First-principles data

DFT-HSE06 gives the (010) surface of KGeF2Cl (P21/m) (8.8 Å film) a theoretical band gap of 4.78 eV.
DFT-r2SCAN gives L12-ordered CoPt₃(1 1 1) surface (8.8 Å thin film) a mean distance to the nearest neighbour of 2.678 Å, a distance between the film's outermost nuclei of 6.663 Å and a shortest distance between two atoms of 2.656 Å.
DFT-r2SCAN predicts that the point defect Na_Ta in orthorhombic Ta₂O₅ (Cmmm) (substituted fraction x = 1/8) has a largest spin moment on one atom of 0.736 μB.
r2SCAN+rVV10 predicts that Cl substituting for At in Fr2ThAt6 (Fm-3m) (1 in 24) (remark: doubtful: it includes the strain energy of another functional's geometry) has a substitution energy of -1.21 eV.
DFT-r2SCAN gives the point defect Ca_Sc in 2H-ScCuO₂ (substituted fraction x = 1/8) a net spin moment of the cell of 1 μB and a largest spin moment on one atom of 0.126 μB.
rev-vdW-DF2 gives orthorhombic Ir₅Pt(1 0 0) surface (Cmmm) (7.7 Å thin film) a work function of 5.90 eV.
DFT-HSE06 predicts that rhombohedral AgSnBi (R3̄m) has a theoretical band gap of 0.00 eV.
vdW-DF3-opt1 predicts that cubic Sc₂Ir₂O₇ (Fd3̄m) has a density of states within about 0.4 eV of the Fermi level of 0.508 states/eV per atom.
DFT-r2SCAN gives tetragonal Y₈Si₅As (I4̄) a lattice constant a of 8.776 Å and a lattice constant c of 8.783 Å.
DFT-PBEsol predicts that tetragonal Zr₅Te₄(1 0 1) surface (I4/m) (3.6 Å thin film) has a density of states within about 0.2 eV of the Fermi level of 0.980 states/eV per atom.
rev-vdW-DF2 gives a (010)-oriented film of Cu₂SnS₃ (~11 Å thick, indexed on the ordered crystal's axes) an ionization energy of 4.91 eV.
BLYP predicts that the (11-20) surface of In4AlN2As3 (R3m) (5.9 Å film) has an ionization energy of 4.51 eV.
vdW-DF predicts that monoclinic MoIr₄Cu₃Al₄(1 0 0) surface (C2) (4.1 Å thin film) has a density of states within about 0.2 eV of the Fermi level of 0.768 states/eV per atom.
DFT-r2SCAN gives the neutral point defect V_Ca in trigonal Ca₂Au₃Zn₆ (P31m) (pure-element reservoirs, 33-atom supercell) (remark: doubtful) a formation energy of 3.24 eV.
DFT-PBEsol gives Ge substituting for Al (site 2 of 3) in InGaAl3P5 (P1) (1 in 12) a theoretical widest gap near the Fermi level of 1.179 eV and a theoretical gap between filled and empty levels of 0.000 eV.
DFT (LDA) gives Na2ScSbSe4 (P2/m) a theoretical widest gap near the Fermi level of 1.114 eV and a theoretical gap between filled and empty levels of 1.114 eV.
optPBE-vdW predicts that the point defect Y_Mg in antifluorite Mg₂Ge (substituted fraction x = 1/32) has a theoretical widest gap near the Fermi level of 0.436 eV and a theoretical gap between filled and empty levels of 0.000 eV. When undoped Mg2Ge (Fm-3m) is measured, the band gap is 0.54 eV (polycrystal).
optB88-vdW predicts that the (10-10) surface of Sc2RhGa3 (P63/mmc) (9.1 Å film) has a density of states within about 0.2 eV of the Fermi level of 0.590 states/eV per atom.
DFT-PBEsol gives wurtzite SiGe (P6₃mc) a volume of 21.4 Å³/atom.
PET-MAD-S 1.6 (machine-learned potential) gives Pd7InSb2 (I4/mmm) a volume of 17.9 Å³/atom.
r2SCAN+SOC predicts that hexagonal Ag₃Te(0001) surface (P6₃/mmc) (4.7 Å thin film) has an ionization energy of 4.17 eV.
DFT-HSE06 gives tetragonal Mn₄Fe₂PtNi₃(1 1 0) surface (P4mm) (4.0 Å thin film) a theoretical band gap of 0.00 eV.
SevenNet-0 (machine-learned potential) gives orthorhombic Bi₂SeO₆(1 1 0) surface (Ccce) (5.3 Å thin film) a surface energy of 0.17 J/m2.
DFT-PBEsol predicts that cubic ZrSc₃Co₈Al₄ (Pm3̄m) has a volume of 13.0 Å³/atom.
DFT-HSE06 gives tetragonal Zr₂Ni₂Ag (P4/mbm) a density of states within about 0.4 eV of the Fermi level of 0.567 states/eV per atom.
DFT-PBEsol gives tetragonal Ti₄AgZn (P4/mmm) a bulk modulus of 124 GPa.
r2SCAN+rVV10 predicts that the point defect Cd_Ag in tetragonal Ca₄MgAg (P4/mmm) (substituted fraction x = 1/4) has a substitution energy of -0.18 eV.
DFT-r2SCAN predicts that SnP2O6F2 (P-3) has a theoretical smallest direct gap of 5.705 eV.
mBEEF predicts that the (001) surface of Pd3Ag8 (C2/m) (9.8 Å film) (remark: doubtful: it includes the strain energy of another functional's geometry) has a surface energy of 1.09 J/m2.
BEEF-vdW gives trigonal CoPt (P3̄m1) (remark: doubtful: it includes the strain energy of another functional's geometry) a formation energy of 0.01 eV/atom. In the lab, CoPt (P4/mmm) shows a formation enthalpy of -25 kJ/mol (thermochemical compilation).
DFT-r2SCAN gives the (100) surface of BaMg2O3 (Immm) (8.9 Å film) an ionization energy of 4.40 eV.
DFT-HSE06 gives cubic Ta₃Nb₄Mo (Im3̄m) a formation energy of -0.02 eV/atom.